Simulation summary

Q: What does PBE give for CdZn3O4 (Cm) (+0.75% biaxial strain in the (001) plane)?
A: The volume is 13.6 Å³ per atom.

Experimentally, MgGeO3 (R-3) at ambient pressure has a volume of 9.67 Å³/atom (diffraction).
Q: What does PBEsol give for ilmenite-type magnesium metagermanate (pressure: 6 GPa)?
A: The volume is 9.5 Å³ per atom.

In the lab, Ir (Fm-3m) shows a shear modulus of 214 GPa, a Young's modulus of 517 GPa, a C11 of 580 GPa (fcc, 298 K) and a C12 of 242 GPa (single crystal, 300 K).
Q: What does PBE give for fcc iridium?
A: The near-Fermi-level density of states (DOS, window half-width ≈ 0.2 eV) is 0.961 states/eV per atom, the mean carrier speed at the Fermi energy is 7.580 10⁵ m/s, the Voigt–Reuss–Hill shear modulus is 219.5 GPa, the VRH Young's modulus is 544.9 GPa, the second-order elastic constant C11 is 585.0 GPa and the second-order elastic constant C12 is 233.4 GPa.

In the lab, unstrained Ag2PbO2 (C2/c) shows a volume of 17.30 Å³/atom (diffraction).
Task: estimate the WC result for Ag₂PbO₂ (silver plumbite) (C2/c) (uniaxial strain ε = -2% along [100]).
Answer: volume 17.2 Å³ per atom

Task: estimate the SevenNet-0 (machine-learned potential) result for InTiCN (P4/mmm) (remark: doubtful: it relaxed to a cell whose proportions differ from the given one's by over 8%).
Answer: volume 11.8 Å³ per atom

Q: What does HSE06@PBE give for MgCdZn₈Se₁₀ (P3m1)?
A: The calculated minimum direct band gap is 1.872 eV.

Task: estimate the LDA result for Sr₂LaNbO₆ (P4/mmm).
Answer: near-Fermi-level density of states (DOS, window half-width ≈ 0.2 eV) 0.187 states/eV per atom

Q: What does optB88-vdW give for W₃PtS₂Se₆ (P3m1) (+6.75% shear deformation between [11̄00] and [0001])?
A: The near-Fermi-level density of states (DOS, window half-width ≈ 0.4 eV) is 0.233 states/eV per atom.

Task: estimate the PBE result for TiTa (Cmmm) (with the lattice vectors of TiMo).
Answer: near-Fermi-level density of states (DOS, window half-width ≈ 0.2 eV) 1.531 states/eV per atom and mean carrier speed at the Fermi energy 3.926 10⁵ m/s

Task: estimate the rev-vdW-DF2 result for CuZr (Cmcm) (-3% biaxial strain in the (100) plane).
Answer: near-Fermi-level density of states (DOS, window half-width ≈ 0.2 eV) 1.042 states/eV per atom, mean carrier speed at the Fermi energy 2.505 10⁵ m/s and avg. in-plane stress (+ = tension) -4.455 GPa

Q: What does PBEsol give for W₂HfSnS₈ (C2/m)?
A: The length of lattice vector a is 11.93 Å, the b is 6.583 Å, the cell length c is 7.550 Å, the D_calc is 6.120 g/cm³, the mean NN distance is 2.430 Å and the β (conventional cell) is 122.5 deg.

Task: estimate the HSE06@PBE result for W2SSeTe2 (P3m1) (-3% biaxial strain in the (0001) plane).
Answer: calculated E_gap 1.01 eV

Q: What does PBEsol give for ReMoS2Te2 (P3m1) (+1.6% biaxial strain in the (0001) plane, other dimensions held)?
A: The near-Fermi-level density of states (DOS, window half-width ≈ 0.2 eV) is 0.477 states/eV per atom.

Q: What does PBEsol give for PbCd₅S₂Se₄ (Cm)?
A: The volume is 28.5 Å³ per atom.

Task: estimate the LDA result for TlScF4 (P4/mmm) (+3% uniaxial strain along [001]).
Answer: volume 17.0 Å³ per atom

In experiments on BaTiO3 (P4mm), the electron mass is 6.5 m_e (n-type).
Task: estimate the vdW-DF-cx result for rhombohedral barium metatitanate ((0001) in-plane biaxial strain of +2.4%).
Answer: electron band mass 1.83 m0